DFT results

Mg2Zr6N9 (Cmcm)
functional: r2SCAN
crystallographic density Dx: 5.95 g/cm³
energy relative to competing phases: 5 meV/atom
atomization energy per atom: 6.48 eV per atom
DOS(EF): 0.08 per eV per atom

CsSrSb (P4/nmm)
functional: r²SCAN+rVV10
ΔHf: -1.00 eV per atom

Hf₇SnO₁₆ (P2)
functional: r2SCAN
ΔHf: -3.53 eV per atom

Co12Ir23Zn13 (P3m1)
functional: r2SCAN
B0: 250 GPa

L12 FePt₃ (Pm3̄m)
functional: r2SCAN
volume: 14.7 Å³ per atom
expt.: volume 14.42 Å³/atom (diffraction)

Sr₂AgAsI₂ (P6₃/mmc)
functional: r²SCAN+rVV10
crystallographic density Dx: 4.96 g/cm³
energy relative to competing phases: 21 meV/atom
atomization energy per atom: 3.57 eV per atom

RbBa₃TaO₆ (R3̄c)
functional: r2SCAN
B0: 73 GPa

CaAg₂GeS₄ (I4̄2m)
functional: r2SCAN
modulus of rigidity (G): 10 GPa
E: 29 GPa

BeB₄ON₄ (R3m), Mg_B defect
functional: the study of a defect (r²SCAN, against HSE06's band edges)
formation energy of the defect with the Fermi level at mid-gap, under growth conditions that favour it: 1.65 eV

Ta₅Sb₄ (I4/m), (110) surface plane
functional: RPBE
adsorption energy of atomic nitrogen at the GGA-RPBE level: -0.12 eV

Ni3Pt7B (Amm2)
functional: r2SCAN
remark: the magnetic order is undecided
total magnetic moment per atom: 0.00 μB per atom

V₂RuPd (P4/nmm)
functional: r2SCAN
largest site-resolved magnetic moment: 1.25 μ_B
magnetic polarization J: 0.00 T
magnitude of the spin polarisation P at the Fermi energy: 0.00 %
E(lowest non-FM order) − E(FM): -26 meV per magnetic atom

Sr2BiVO6 (Cmc21)
functional: r2SCAN
B0: 59 GPa

ZnTa₄S₈ (P6₃/mmc), (0001) surface plane
functional: the study of adsorption in HSE06+D4 (starting from r²SCAN's structures)
H* adsorption energy ΔE_ads (hybrid DFT, HSE06+D4): -0.66 eV

ZrCuHg (Pnma)
functional: r2SCAN
B0: 115 GPa

monoclinic YNiO₃
functional: r²SCAN+U
largest site-resolved magnetic moment: 1.48 μ_B
magnetic polarization J: 0.22 T
E(lowest non-FM order) − E(FM): 29 meV per magnetic atom
expt.: ordered moment 0.7 μB (monoclinic distorted perovskite, insulating state, powder, for Ni)

LiCaAlN2 (P-1)
functional: r2SCAN
B0: 118 GPa

W₂MoTe₆ (Cm), neutral V_Te defect
functional: r²SCAN+rVV10
vacancy-induced change in total magnetic moment: 0.00 μ_B

Cs₂NaAlAs₂ (Ibam)
functional: r²SCAN+rVV10
volume: 30.4 Å³ per atom

TiNi₃ (R3̄m)
functional: r2SCAN
crystallographic density Dx: 8.16 g/cm³
energy relative to competing phases: -93 meV/atom
atomization energy per atom: 5.12 eV per atom
DOS(EF): 0.24 per eV per atom

Ca₃Sc₈In₃S₁₆ (C2/m)
functional: r²SCAN+rVV10
modulus of rigidity (G): 38 GPa
E: 94 GPa

Hf₂BTe₂ (P3̄m1), spin polarisation off
functional: r²SCAN+rVV10
crystallographic density Dx: 9.26 g/cm³
atomization energy per atom: 5.72 eV per atom
DOS(EF): 0.237 per eV per atom

Sc₂Ni₃Si (P6₃/mmc)
functional: r2SCAN
calculated bandgap: 0.00 eV

Na₂MgSnS₄ (P2/m)
functional: HSE06
calculated Eg (direct): 1.87 eV
calculated fundamental gap including spin–orbit effects: 1.63 eV

LaZnPO (P4/nmm)
functional: r²SCAN+rVV10
ΔHf: -2.11 eV per atom

La₃Si (Cmcm)
functional: r2SCAN
largest site-resolved magnetic moment: 0.17 μ_B
magnetic polarization J: 0.00 T
magnitude of the spin polarisation P at the Fermi energy: 0.00 %
E(lowest non-FM order) − E(FM): -20 meV per magnetic atom

Ca3BeCdAs2S2 (R-3m)
functional: r²SCAN+rVV10
ΔHf: -1.47 eV per atom

K₃CuTe₂ (R3̄c), neutral V_Cu defect
functional: r²SCAN+rVV10
vacancy-induced change in total magnetic moment: 1 μ_B

Ba₆AgS₅ (C2/m), (101̄) surface plane
functional: r²SCAN+rVV10
vacuum work function: 1.94 eV

BiS₂ (C2/m), scheme: MBD-FI, parts: layers
functional: HSE06 without dispersion (on r²SCAN+rVV10's structures)
exfoliation energy E_exf at the HSE06 level with no vdW term: 5.5 meV Å⁻²

Sr₂ZnScAsO₃ (P4/nmm)
functional: r2SCAN
crystallographic density Dx: 5.07 g/cm³
atomization energy per atom: 5.17 eV per atom

Y₃Ge₂ (R3̄), (0001) surface plane
functional: PBEsol
surface energy σ: 1.03 J/m^2